Computed values

At the DFT (LDA) level, monoclinic CoNiSi4 (C2/m) (+1% biaxial strain in the (001) plane) shows a unit-cell parameter a of 12.57 Å, a b lattice parameter of 3.788 Å, a cell parameter along the c axis of 6.449 Å, a ρ of 5.063 g/cm3, an avg. NN distance rNN of 2.287 Å and a minimum first-shell coordination distance d_min of Co of 2.269 Å.

At the DFT (PBEsol) level, tetragonal CeRu2Si2 (I4/mmm) shows a unit-cell parameter a of 4.154 Å, a cell parameter along the c axis of 9.593 Å, a ρ of 7.993 g/cm3, an avg. NN distance rNN of 2.530 Å, a minimum first-shell coordination distance d_min of Ru of 2.369 Å and a maximum distance from Ru to its first-shell neighbors of 2.369 Å. Measurements on it find a = 4.185, c = 9.794 Å (diffraction).

At the DFT (PBE) level, tetragonal AsFeLi (P4/nmm) (spins ferromagnetic) shows a unit-cell parameter a of 3.780 Å, a cell parameter along the c axis of 6.122 Å, a ρ of 5.230 g/cm3 and an avg. NN distance rNN of 2.460 Å. When AsFeLi (tetragonal, P4/nmm) is measured, a = 3.77, c = 6.351 Å (powder X-ray diffraction).

According to PBE+D3(BJ), WMo3S6Se2 (P3m1) (+1% biaxial strain in the (0001) plane) has a unit-cell parameter a of 3.212 Å, a cell parameter along the c axis of 24.38 Å, a ρ of 6.268 g/cm3, an avg. NN distance rNN of 2.431 Å, a minimum first-shell coordination distance d_min of S of 2.405 Å and a maximum distance from S to its first-shell neighbors of 2.415 Å.

According to DFT (PBEsol), trigonal As3BIn2 (P3m1) (-1% uniaxial strain along [0001]) has a unit-cell parameter a of 4.007 Å, a cell parameter along the c axis of 9.936 Å, a ρ of 5.591 g/cm3, an avg. NN distance rNN of 2.352 Å, a minimum first-shell coordination distance d_min of In of 2.548 Å and a maximum distance from In to its first-shell neighbors of 2.604 Å.

According to DFT (PBEsol), rhombohedral AsIn2P (R3m) (-1.5% biaxial strain in the (0001) plane) has a unit-cell parameter a of 4.168 Å, a cell parameter along the c axis of 83.70 Å, a ρ of 5.309 g/cm3, an avg. NN distance rNN of 2.560 Å, a minimum first-shell coordination distance d_min of P of 2.543 Å and a maximum distance from P to its first-shell neighbors of 2.550 Å.

At the DFT (PBEsol) level, Hf2ZrNb2N5 (Immm) (+0.75% biaxial strain in the (001) plane) shows a unit-cell parameter a of 3.172 Å, a b lattice parameter of 4.485 Å, a cell parameter along the c axis of 15.72 Å, a ρ of 10.46 g/cm3, an avg. NN distance rNN of 2.220 Å and a minimum first-shell coordination distance d_min of N of 2.196 Å.

According to DFT (PBEsol), tetragonal Mn3NNi (P4/mmm) (+1% uniaxial strain along [110]) has a unit-cell parameter a of 3.702 Å, a cell parameter along the c axis of 3.721 Å, a ρ of 7.733 g/cm3, an avg. NN distance rNN of 2.003 Å, a minimum first-shell coordination distance d_min of N of 1.851 Å and a maximum distance from N to its first-shell neighbors of 1.860 Å.

According to DFT (PBEsol), monoclinic Co2Rh (C2/m) has a unit-cell parameter a of 13.05 Å, a b lattice parameter of 2.568 Å, a cell parameter along the c axis of 4.364 Å, a ρ of 10.55 g/cm3, an avg. NN distance rNN of 2.467 Å and a conventional-cell β of 108.1 deg.

According to DFT (PBEsol), tetragonal O6Sr2TiZr (P4/mmm) has a unit-cell parameter a of 4.036 Å, a cell parameter along the c axis of 8.002 Å, a ρ of 5.228 g/cm3 and an avg. NN distance rNN of 2.134 Å.

At the DFT (PBE) level, β-BFe (Pnma) (-1.5% biaxial strain in the (001) plane) shows a unit-cell parameter a of 5.362 Å, a b lattice parameter of 2.903 Å, a cell parameter along the c axis of 4.055 Å, a ρ of 7.014 g/cm3, an avg. NN distance rNN of 1.950 Å and a minimum first-shell coordination distance d_min of Fe of 2.120 Å. As measured, BFe (Pnma) has a = 5.51, b = 2.95, c = 4.06 Å (powder, room-temperature XRD, on the paper's own axes). As measured, unstrained BFe (orthorhombic, Pnma) has a density of 6.73 g/cm³.

At the DFT (PBE) level, V9Ge2Si (P-4m2) shows a unit-cell parameter a of 4.746 Å and a cell parameter along the c axis of 14.23 Å.

According to PBE+D3(BJ), rhombohedral MoSeTe (R3m) (+3% biaxial strain in the (0001) plane) has a unit-cell parameter a of 3.490 Å, a cell parameter along the c axis of 19.21 Å, a ρ of 7.440 g/cm3, an avg. NN distance rNN of 2.614 Å, a minimum first-shell coordination distance d_min of Se of 2.560 Å and a maximum distance from Se to its first-shell neighbors of 2.560 Å.

According to PBE+U, monoclinic CoFO3W (P21/c) has a unit-cell parameter a of 4.622 Å, a b lattice parameter of 5.035 Å, a cell parameter along the c axis of 12.61 Å and a conventional-cell β of 108.3 deg.

At the DFT (PBE) level, monoclinic Be3Mg3S8Zn2 (C2/m) (at 4 GPa) shows a unit-cell parameter a of 23.30 Å, a b lattice parameter of 3.399 Å, a cell parameter along the c axis of 6.245 Å, a ρ of 3.305 g/cm3, an avg. NN distance rNN of 2.297 Å and a minimum first-shell coordination distance d_min of Mg of 2.454 Å.

At the DFT (PBE) level, monoclinic BaCuO3Sr (C2/m) (C2/m order with 56% unlike pairs) shows a unit-cell parameter a of 13.63 Å, a b lattice parameter of 3.697 Å, a cell parameter along the c axis of 8.156 Å, a ρ of 5.703 g/cm3, an avg. NN distance rNN of 2.199 Å and a conventional-cell β of 107.5 deg.